L12 CrPt3 (No. 221), -0.75% biaxial strain in the (001) plane / LDA / net spin moment: 0.65 μ_B/atom [measured: CrPt3 (Pm-3m): net moment = 0.63 μB/atom (from the magnetisation, on an annealed alloy)]
LaGaAl3 (I4mm) / PET-MAD-S 1.6 (machine-learned potential) / G_VRH: 38.91 GPa / modulus of elasticity (Hill average): 100.1 GPa / elastic stiffness coefficient c11: 123.7 GPa / elastic stiffness coefficient c12: 50.78 GPa / elastic stiffness coefficient c13: 55.16 GPa / elastic stiffness coefficient c33: 132.1 GPa